Simulation summary

Within GFN1-xTB (tight binding), GeSi3 (space group P3m1) is found to have a theoretical widest gap near the Fermi level of 0.267 eV and a theoretical gap between filled and empty levels of 0.267 eV.

When undoped LaScO3 (Pnma) is measured, the band gap is 6.0 eV (onset of optical conductivity). Within GGA-PBEsol, Ti substituting for Sc in orthorhombic LaScO3 (space group Pnma) (25% Ti) is found to have a theoretical widest gap near the Fermi level of 3.143 eV and a theoretical gap between filled and empty levels of 0.000 eV.

La substituting for Y in YAlO3 (space group Imma) (1 in 8) was studied in GGA-PBEsol, where its theoretical widest gap near the Fermi level equals 4.269 eV and its theoretical gap between filled and empty levels equals 4.269 eV.

As measured, undoped YPO4 (I41/amd) has an optical gap of 8.55 eV (powder, 7 K, exciton peak in VUV luminescence excitation spectrum). Within GGA-PBEsol, a neutral Y vacancy in xenotime YPO4 (space group I41/amd) (36-atom cell) is found to have a theoretical widest gap near the Fermi level of 5.772 eV and a theoretical gap between filled and empty levels of 0.000 eV.

When In0.75Ga0.25P (P63mc) is measured, the band gap is 1.6 eV (nanostructure, 10 K, photoluminescence assigned to band-to-band emission). Pb substituting for Ga in In3GaP4 (space group P-43m) (1 in 4) was studied in LDA (remark: doubtful), where its theoretical widest gap near the Fermi level equals 0.295 eV.

The point defect Ge$_\text{Ti}^{×}$ in HfTi$_2$GeO$_8$ (space group P2/m) (24-atom cell) was studied in B3LYP, where its theoretical widest gap near the Fermi level equals 3.628 eV and its theoretical gap between filled and empty levels equals 3.628 eV.

Experiment gives undoped AgGaS2 (I-42d) a band gap of 2.65 eV. Se substituting for S in chalcopyrite AgGaS2 (space group I-42d) (1 in 16) was studied in r²SCAN, where its theoretical widest gap near the Fermi level equals 1.522 eV and its theoretical gap between filled and empty levels equals 1.522 eV.

A neutral Ge-on-P antisite (site 3 of 3) in a sheet of GeP (36-atom cell) was studied in GGA-PBEsol, where its theoretical widest gap near the Fermi level equals 1.476 eV and its theoretical gap between filled and empty levels equals 0.000 eV.

Within HSE, GaAl7N8 (space group Pm) is found to have a theoretical widest gap near the Fermi level of 5.219 eV and a theoretical gap between filled and empty levels of 5.219 eV.

Within PBE+D3(BJ), the point defect Bi$_\text{Sn}$ in CdSnF$_6$ (space group R-3) (under +3% of biaxial strain in the (0001) plane, 1 in 4) is found to have a theoretical widest gap near the Fermi level of 2.466 eV and a theoretical gap between filled and empty levels of 0.385 eV.

Within GGA-PBE, N substituting for O (site 1 of 3) in ScLuAl2O6 (space group P-3m1) (1 in 18) is found to have a theoretical widest gap near the Fermi level of 3.292 eV and a theoretical gap between filled and empty levels of 0.000 eV.

Within HSE06@PBE, the point defect V$_\text{Te}^{×}$ in a sheet of InGaSeTe (36-atom cell) is found to have a theoretical widest gap near the Fermi level of 1.737 eV and a theoretical gap between filled and empty levels of 1.737 eV.